DFT results

With r2SCAN, we obtain for CaLaPt₂P₂ (No. 164) a cell volume per atom of 20.5 Å^3/atom.
Calculations on Pr2NiO4 (I4/mmm) with r2SCAN+U yield a cell volume per atom of 13.2 Å^3/atom. As measured, Pr2NiO4 (Cmce) has a volume of 13.16 Å³/atom (diffraction).
With r2SCAN, we obtain for Dy₃SnC (No. 221) a cell volume per atom of 23.1 Å^3/atom.
Calculations on Mg2AgIn (Fm-3m) with r2SCAN yield a cell volume per atom of 20.1 Å^3/atom.
With vdW-DF-cx, we obtain for MoSn₂ (No. 180) a cell volume per atom of 20.5 Å^3/atom.
Calculations on MgGa (No. 88) with r2SCAN yield a cell volume per atom of 18.9 Å^3/atom. Measurements on it find a volume of 19.16 Å³/atom (diffraction).
With r2SCAN+rVV10, we obtain for TaTe4I (P-1) a cell volume per atom of 32.7 Å^3/atom.
With r2SCAN+rVV10, we obtain for CuTi₄Se₈ (No. 12) a cell volume per atom of 20.4 Å^3/atom.
Calculations on Hf₃C₂O (No. 12) with PBEsol yield a cell volume per atom of 12.1 Å^3/atom.
With r2SCAN, we obtain for Al₈SiO₁₄ (No. 8) a cell volume per atom of 9.6 Å^3/atom.
With r2SCAN+rVV10, we obtain for Be2Si2As3P (C2) a cell volume per atom of 18.2 Å^3/atom.
Calculations on Mn₆AlGe (No. 123) with r2SCAN yield a cell volume per atom of 13.9 Å^3/atom.
Calculations on TmRu₂ (No. 194) with r2SCAN yield a cell volume per atom of 17.1 Å^3/atom.
With r2SCAN, we obtain for KNa₂GaS₃ (No. 14) a cell volume per atom of 24.4 Å^3/atom.
Calculations on BiInO₄ (No. 65) with r2SCAN yield a cell volume per atom of 13.4 Å^3/atom.
With r2SCAN+rVV10, we obtain for Ba₇Bi₃O₂ (No. 139) a cell volume per atom of 34.8 Å^3/atom.
With r2SCAN, we obtain for FeTiTe (No. 216) a cell volume per atom of 16.6 Å^3/atom.
Calculations on RaPb3O4 (P-62c) with HSE06 yield a cell volume per atom of 22.1 Å^3/atom.
Calculations on half-Heusler titanium nickel tin with r2SCAN yield a cell volume per atom of 17.2 Å^3/atom. Experimentally, it has a volume of 17.44 Å³/atom (diffraction).
With r2SCAN, we obtain for WC-type hafnium monosulfide a cell volume per atom of 17.1 Å^3/atom.
Calculations on Ba₂CuAg (No. 160) with r2SCAN+rVV10 yield a cell volume per atom of 37.9 Å^3/atom.
Calculations on ScFe₃Si₂ (No. 191) with r2SCAN yield a cell volume per atom of 13.4 Å^3/atom.
With HSE06+D3, we obtain for Cu2InGaTe4 (I-4) a cell volume per atom of 27.6 Å^3/atom.
With r2SCAN, we obtain for β1-Cu3Al (Fm-3m) a cell volume per atom of 12.1 Å^3/atom.
Calculations on HgCd2Se3 (Cc) with r2SCAN+rVV10 yield a cell volume per atom of 28.6 Å^3/atom.
Calculations on 3R-NbS2 (R3m) with rev-vdW-DF2 yield a cell volume per atom of 19.3 Å^3/atom.
With r2SCAN, we obtain for NiAlO3 (P-1) a cell volume per atom of 8.8 Å^3/atom.
Calculations on Na₂Mn₃O₇ (No. 2) with r2SCAN+U yield a cell volume per atom of 11.4 Å^3/atom. In the lab, it shows a volume of 11.43 Å³/atom (diffraction).
Calculations on Sr₃In₂ (No. 139) with r2SCAN+rVV10 yield a cell volume per atom of 37.1 Å^3/atom.
Calculations on Sr₂Ga₃Si (No. 187) with r2SCAN yield a cell volume per atom of 24.8 Å^3/atom.
With rev-vdW-DF2, we obtain for Ho2CCl2 (P-3m1) a cell volume per atom of 21.3 Å^3/atom.
With r2SCAN, we obtain for Na₄IrO₅ (No. 79) a cell volume per atom of 12.2 Å^3/atom.